Calculated properties

According to HSE06+D3, NF3 (P213) has a calculated band gap of 9.42 eV.
According to HSE06, Bi4MgS7 (P-3m1) has a calculated band gap of 1.39 eV.
According to r2SCAN, Mn3Bi (Cmcm) has a calculated band gap of 0.00 eV.
At the r2SCAN level, Si16BC14N (Pmm2) shows a calculated band gap of 0.78 eV.
According to HSE06 with spin-orbit coupling, PdGeSe (Pca21) has a calculated band gap of 0.06 eV.
At the HSE06 level, Cs2PdC2 (P-3m1) shows a calculated band gap of 2.59 eV.
At the HSE06 level, K2NaTe2I (P63/mmc) shows a calculated band gap of 1.76 eV.
According to DD-r2SCANH with spin-orbit coupling, SeO2 (P41212) has a calculated band gap of 4.47 eV.
According to r2SCAN, Lu4HfO8 (Cmcm) has a calculated band gap of 3.91 eV.
According to HSE06, charge-disproportionated CaFeO3 has a calculated band gap of 0.92 eV.
According to HSE06, BaSm2PtO5 (P4/mbm) (remark: 4f levels left out) has a calculated band gap of 3.89 eV.
According to r2SCANh, BiInO3 (R3c) has a calculated band gap of 4.28 eV.
At the r2SCAN+rVV10 level, L10 CuAu (P4/mmm) shows a calculated band gap of 0.00 eV.
According to HSE06+D3, CuCdAuSiTe4 (P222) has a calculated band gap of 0.40 eV.
At the HSE06 level, orthorhombic perovskite LaScO3 shows a calculated band gap of 5.85 eV. In the lab, it shows a band gap of 6.0 eV (onset of optical conductivity).
According to r2SCAN, MgSc3CO3 (Pm-3m) has a calculated band gap of 0.00 eV.
According to HSE06, Ba6Sn2NBr (R-3) has a calculated band gap of 0.78 eV.
At the HSE06 level, Sr2LaAl2NbO9 (P-3m1) shows a calculated band gap of 4.55 eV.
According to HSE06, Tl2PtI6 (P21/c) has a calculated band gap of 1.26 eV.
At the r2SCAN level, Cu8ZnCoTa6O24 (R3) shows a calculated band gap of 0.20 eV.
At the r2SCAN level, Rh2InP (Pmmn) shows a calculated band gap of 0.00 eV.
According to r2SCAN+U, V2O2ClF (I4/m) has a calculated band gap of 0.65 eV.
At the HSE06 level, BaPo (P63/mmc) shows a calculated band gap of 2.13 eV.
At the HSE06 level, Cs2O (Pn-3m) shows a calculated band gap of 0.60 eV. As measured, Cs2O (R-3m) has a band gap of 1.65 eV (powder, 4.2 K, optical absorption).
At the G0W0 with spin-orbit coupling level, ThTe2O6 (Pbcn) shows a calculated band gap of 4.46 eV.
According to HSE06, LaNdRhIrO6 (P21) (remark: 4f levels left out) has a calculated band gap of 2.18 eV.
At the HSE06+D3 level, CuCd2GaTe4 (I-42m) shows a calculated band gap of 1.51 eV.
At the SCAN level, BaLa2O4 (Pnma) shows a calculated band gap of 3.60 eV.
According to r2SCAN+rVV10, ordered Ga0.5Al0.5SiAs (P3m1) has a calculated band gap of 0.67 eV.
According to r2SCAN, WO3 (P21/c) has a calculated band gap of 2.19 eV. In the lab, WO3 (phase not stated) shows a band gap of 2.7 eV (indirect, approximate).
According to r2SCAN, Sr18PdTi6Ge2O36 (Fmmm) has a calculated band gap of 1.56 eV.
At the r2SCAN+U level, Ti3O4F4 (C222) shows a calculated band gap of 2.49 eV.